DFT results

In2SSeTe in P21/m (on the lattice of Sb2SSeTe) was studied in GW (G0W0 from r2SCAN), where its computed VBM–CBM gap equals 0.98 eV.
Within PET-MAD-S 1.6 (machine-learned potential), In6PAs5 in P-4m2 (remark: without LO-TO splitting) is found to have a highest optical phonon frequency at Γ of 302 1/cm.
Within vdW-DF3-opt2, CaPtGeSi2 in I4mm is found to have a volume per atom of 18.4 Å^3/atom.
Within PBEsol, Ag2SiSe3 in Cmc21 (remark: doubtful) is found to have a static relative permittivity of 12.3.
Measurements on Si (Ia-3) at ambient pressure find a = 6.636 Å (powder). Measurements on Si (Si-III (gamma), cubic, Ia-3) find a density of 2.559 g/cm³ (metastable, after pressure release). BC8 silicon (at 6 GPa) was studied in r²SCAN, where its cell parameter a equals 6.519 Å, its ρ_calc equals 2.694 g/cm³, its mean nearest-neighbor separation equals 2.300 Å, its d_min(Si–first shell) equals 2.300 Å, its maximum first-shell bond length around silicon equals 2.344 Å and its relative volume change equals -5.562 %.
Within HSE06, ScGaCO in R-3m is found to have a conduction-band effective mass of 0.65 m_0.
Within LDA, Al2Tl2SSe3 in P3m1 is found to have a volume per atom of 21.6 Å^3/atom.
K2CdCl2Br2 in I4/mmm was studied in r²SCAN, where its volume per atom equals 31.7 Å^3/atom.
Within MACE-MPA-0+D3(BJ) (machine-learned potential), Ba3Mg2CdO6 in C2 is found to have a volume per atom of 18.0 Å^3/atom.
Within HSE06, Cd4SSe2Te in P-4m2 (at 4 GPa) (remark: without LO-TO splitting) is found to have a highest optical phonon frequency at Γ of 277 1/cm.
Zn2Al2O5 in Ima2 was studied in HSE06 (remark: doubtful), where its orientationally averaged effective hole mass (harmonic average) equals 1.859 m_0.
W2Ti2Ge3Si5 in P4mm was studied in r²SCAN, where its phonon-limited basal-plane resistivity at 300 K equals 17.91 μΩ-cm, its c-axis resistivity due to electron-phonon scattering at 300 K equals 24.67 μΩ-cm, its electron-phonon coupling constant λ equals 0.359 and its average distance an electron travels between collisions at 300 K equals 9.357 nm.
CsRb3TeHI in Imm2 (sheared by +4.5% between the [100] and [010] axes) was studied in r2SCAN+D4, where its computed direct band gap equals 2.536 eV.
CaAg2O4 in I41/a was studied in LDA (remark: doubtful: it includes the strain energy of another functional's geometry), where its formation energy from the elements equals -1.29 eV per atom.
Within HSE06, Be2C3 in Pnnm is found to have a computed VBM–CBM gap of 1.83 eV.
Within r²SCAN, Pb2AlNbO6 in Fm-3m is found to have a cell parameter a of 7.847 Å, a ρ_calc of 8.665 g/cm³ and a mean nearest-neighbor separation of 2.104 Å.